DFT results

| formula | symmetry | system | functional | remark | result | expt. |
|---|---|---|---|---|---|---|
| CdZn$_2$Te$_3$ | C222$_1$ | +1.5% biaxial strain in the (100) plane | PET-OMAD-S+D3(BJ) (machine-learned potential) | - | energy relative to the unstrained cell 2.199 meV/atom; mean in-plane stress, positive in tension 0.798 GPa | - |
| Li$_2$HOI | Pnma | - | PBEsol | - | formation energy -1.5 eV per atom | - |
| hexagonal La2O2S | P-3m1 | - | optB88-vdW | doubtful: the differences between the cells may be largely numerical noise or rounding; without LO-TO splitting | highest zone-center phonon 395 cm⁻¹ | - |
| HfSi$_2$ | Fm$\bar{3}$m | - | optB88-vdW | - | density of states within about 0.2 eV of the Fermi level 0.732 states/eV per atom; mean Fermi velocity 4.390 10⁵ m/s | - |
| wurtzite GaN | P6$_3$mc | - | MACE-MPA-0+D3(BJ) (machine-learned potential) | - | lowest optical phonon at the zone centre (negative if imaginary) 133.7 cm⁻¹ | - |
| LiAlF$_4$ | R$\bar{3}$m | - | PBE | - | density 3.085 g/cm³; mean distance to the nearest neighbour 1.960 Å; lattice constant a 3.586 Å; lattice constant c 15.94 Å; mean distance from the Al site to its 8 nearest neighbours 2.026 Å | - |
| ZrSi | F-43m | - | r2SCAN | doubtful: the gap is so narrow that the bands may be crossed or inverted | theoretical smallest direct gap 0.119 eV | - |
| ordered Cd$_{0.75}$Hg$_{0.25}$S$_{0.75}$Se$_{0.25}$ | P3m1 | - | PET-OMat-S (machine-learned potential) | - | shear modulus (Hill average) 16.58 GPa; Young's modulus (Hill average) 44.80 GPa; elastic constant C11 73.25 GPa; elastic constant C12 41.49 GPa; elastic constant C13 35.54 GPa; elastic constant C33 80.27 GPa | - |
| Ca3Zn4Sb4 | Immm | - | PBEsol | - | density 5.535 g/cm³; mean distance to the nearest neighbour 2.852 Å; lattice constant a 4.172 Å; lattice constant b 8.807 Å; lattice constant c 14.19 Å; mean distance from the Sb site to its first shell of neighbours 2.900 Å | - |
| Si$_2$GeO$_6$ | C2 | +0.75% uniaxial strain along [100] | PBE | doubtful | hole mass (harmonic mean over directions) 3.550 m_e | - |
| CsLaAl$_2$Ge$_2$ | Pmm2 | +1.2% biaxial strain in the (001) plane | PBE | - | longest distance from Al to its first shell of neighbours 2.738 Å; strain normal to the (001) plane -0.762 % | - |
| ordered AgIn$_{0.5}$Ga$_{0.5}$Te$_2$ | Ama2 | - | PBE | - | lattice constant a 9.145 Å; lattice constant b 9.117 Å; lattice constant c 12.91 Å; density 5.617 g/cm³; mean distance to the nearest neighbour 2.728 Å | - |
| GeBi$_4$Te$_7$ | P$\bar{3}$m1 | +2.4% uniaxial strain along [11-20] | rev-vdW-DF2 | - | lattice constant a 4.398 Å; lattice constant c 23.75 Å; density 7.416 g/cm³; mean distance to the nearest neighbour 3.081 Å; shortest distance from Te to its first shell of neighbours 3.022 Å; longest distance from Te to its first shell of neighbours 3.288 Å | unstrained GeBi4Te7 (P-3m1): a = 4.36, c = 23.92 Å (powder XRD); unstrained GeBi4Te7 (hexagonal, P-3m1): density = 7.61 g/cm³ |
| LaGe | Pnma | - | r2SCAN | - | density 6.518 g/cm³; mean distance to the nearest neighbour 2.932 Å; lattice constant a 8.522 Å; lattice constant b 4.131 Å; lattice constant c 6.123 Å; mean distance from the Ge site to its 2 nearest neighbours 2.693 Å | a = 8.467, b = 4.13, c = 6.11 Å (polycrystal, powder X-ray diffraction, on the paper's own axes) |
| ordered Ge$_{0.25}$Si$_{0.75}$O$_2$ | C2/m | - | rigid-ion Morse (force field) | - | volume 9 Å³ per atom | - |
| NiSb$_2$Te$_4$ | - | 2D sheet, +1% biaxial strain in its plane | PBE | - | density of states within about 0.2 eV of the Fermi level 0.838 states/eV per atom; energy relative to the unstrained cell 1.498 meV/atom; mean in-plane stress, positive in tension 1.023 N/m | - |
| ordered Sn$_{0.5}$Ge$_{0.5}$Te | - | 2D sheet, +4% biaxial strain in its plane | HSE06 | - | theoretical band gap 1.3 eV | - |
| C14 Fe$_2$W | - | - | EAM (force field) | - | volume 13 Å³ per atom | - |
| V$_6$PtPd | P4/mmm | +0.5% biaxial strain in the (001) plane | PBE | - | strain normal to the (001) plane -0.723 % | - |
| Cs | Im-3m | - | PBE+D4 | - | density of states within about 0.2 eV of the Fermi level 1.277 states/eV per atom; mean Fermi velocity 5.373 10⁵ m/s | - |
| K2NaNiAs2 | Ibam | - | PBE | - | magnetic moment 0.0 μB per atom | - |
| TiWAl$_6$ | P4/mmm | -1.6% biaxial strain in the (001) plane | PET-OMAD-S (machine-learned potential) | - | volume 15 Å³ per atom | - |
| KAuTe$_5$ | Ibam | - | PBE | - | formation energy -0.3 eV per atom | - |
| RuO$_4$ | C2/c | - | r2SCAN+rVV10 | - | volume 14 Å³ per atom | - |